Within HSE, NaCaClBr<sub>2</sub> [Cmcm, #63] is found to have a calculated E<sub>g</sub>^dir of 5.431 eV. Cd<sub>5</sub>SeTe<sub>4</sub> [Imm2, #44] was studied in PBEsol+D3, where its calculated VBM–CBM gap equals 0.50 eV. Experimentally, Cd5SeTe4 (alloy, F-43m) has a band gap of 1.43 eV (photoluminescence).